GGA-PBE predicts that β-Ga2Se3 (space group Cc) has a volume of 26 Å³ per atom. As measured, it has a volume of 24.56 Å³/atom (diffraction).
SevenNet-l3i5+D3(BJ) (machine-learned potential) gives MgCdHf2O6 (space group R3) an elastic stiffness c44 of 46.88 GPa, a Poisson's ratio νH in the Hill approximation of 0.326, a longitudinal acoustic velocity (polycrystalline average) of 5.262 km/s, a transverse acoustic velocity vT in polycrystalline form of 2.675 km/s and a Debye temperature ΘD from the average sound velocity of 386.7 K.
GGA-PBEsol gives TaSbO5 (space group Cmcm) a volume of 14 Å³ per atom.
HSE06@PBE gives SnHfO2S (space group P4/mmm) (at 6 GPa) a calculated minimum vertical band gap of 1.119 eV.
PBEsol+U gives Ba3CdP2O (space group P4/mmm) a conduction-band effective mass of 0.42 m_e.
SevenNet-l3i5 (machine-learned potential) gives InAl (space group R-3m) (at a pressure of 4 GPa) a volume of 20 Å³ per atom.
SCAN gives anatase (TiO2) (at a pressure of 10 GPa) a calculated minimum vertical band gap of 2.845 eV. When TiO2 (anatase, I41/amd) at ambient pressure is measured, the smallest direct gap is 3.98 eV (experiment quoted from earlier work).
GGA-PBEsol gives Te2MoO9 (space group Cmmm) (remark: doubtful: it includes the strain energy of another functional's geometry) an E_f of -1.2 eV atom⁻¹.
revPBE predicts that Cd2SSe (space group P4/mmm) has a volume of 23 Å³ per atom.
PET-OMAD-S (machine-learned potential) predicts that GaYN2 (space group Cm) has a volume of 14 Å³ per atom.
SevenNet-l3i5 (machine-learned potential) predicts that Y2TaNbO8 (space group C2) (-2% biaxial strain in the (001) plane) has a strain energy per atom of 6.223 meV per atom and a ⟨σ∥⟩ (tension positive) of -4.121 GPa.
PET-MAD-S 1.6 (machine-learned potential) predicts that RbPb2PBr2 (space group P-6m2) (biaxially strained by +2% in the (0001) plane) has a volume of 33 Å³ per atom.
GGA-PBE gives CuAu-ordered InGaSb2 (-2.4% uniaxial strain parallel to [100]) a calculated band-gap energy of 0.0 eV. In the lab, unstrained Ga0.5In0.5Sb (alloy, F-43m) shows a band gap of 0.43 eV.
r²SCAN predicts that WMoGeSi3 (space group Cm) has a volume of 14 Å³ per atom.
GGA-PBE predicts that ferroelectric LiTaO3 (biaxially strained by +2.4% in the (0001) plane) has a strain component in the direction normal to (0001) of -1.308 %.
HSE03 predicts that CuAlC2O6 (space group R-3) (+0.75% biaxial strain in the (0001) plane) has a calculated minimum vertical band gap of 3.211 eV.